Cs2UO2Cl4 (C2/m) (+4.5% biaxial strain in the (010) plane, other dimensions held) was studied in DFT (PBEsol), where its softest optical mode frequency at q = 0 (negative if unstable) equals 17.94 1/cm, its orientationally averaged electronic relative permittivity εr,∞ equals 2.781 and its zero-frequency electronic refractive index (directional average) equals 1.667. When unstrained Cs2UO2Cl4 (C2/m) is measured, the refractive index is 1.674 (at 589 nm, middle principal value).

GaVO4 (P2/c) (on the lattice of GaTaO4) was studied in PBEsol+DMFT, where its calculated band gap Eg equals 2.19 eV.

Lu3Fe4Ge4 (Immm, #71) was studied in DFT (PBE), where its mean atomic volume equals 16.6 Å^3/atom.

Ti5Mn4Cu (P4/mmm, #123) was studied in MACE-MPA-0 (machine-learned potential), where its softest optical mode frequency at q = 0 (negative if unstable) equals 59.00 1/cm.

Cu2CdSnS4 (Fmm2, #42) was studied in GW (G₀W₀@r2SCAN), where its calculated band gap Eg equals 0.36 eV. In the lab, Cu2CdSnS4 (stannite, I-42m) shows a band gap of 1.29 eV (direct).

Within MACE-MPA-0 (machine-learned potential), La3LuTe2SeS (Pm, #6) is found to have a formation energy of -1.75 eV/atom.

Within HSE06+D3(BJ), C6H22Br4N2Sn (P-1, #2) (at 3 GPa) is found to have a calculated lowest direct band-gap energy E_dir of 5.381 eV and a hole eff. mass (directional harmonic avg.) of 2.206 m_e.

Pd2Pb3 (P6_3/mmc, #194) was studied in WC, where its N(E) within ~0.2 eV of EF equals 0.388 states/eV per atom.

LaYO3 (Imma, #74) (-1% biaxial strain in the (100) plane) was studied in HSE06 hybrid DFT, where its calculated lowest direct band-gap energy E_dir equals 5.393 eV, its hole eff. mass (directional harmonic avg.) equals 1.148 m_e, its E_strain equals 2.939 meV/atom and its average in-plane stress (tensile positive) equals -2.889 GPa.

Within MS2, AlAsSe (P2_1/m, #11) (remark: doubtful: it includes the strain energy of another functional's geometry) is found to have a formation energy of -0.59 eV/atom.

Within N12, FeCoSi (Pnma) is found to have a N(E) within ~0.4 eV of EF of 1.228 states/eV per atom, a spin polarization P close to the Fermi level of -16.90 % and a maximum atom-resolved spin moment of 0.646 μ_B.

Within GW (G₀W₀@HSE06), ε-InSe (P-6m2) (+1.2% uniaxial strain along [11-20]) is found to have a calculated lowest direct band-gap energy E_dir of 1.468 eV. Experimentally, unstrained InSe (P-6m2) has a band gap of 1.31 eV (4 K, near-band-edge photoluminescence peak).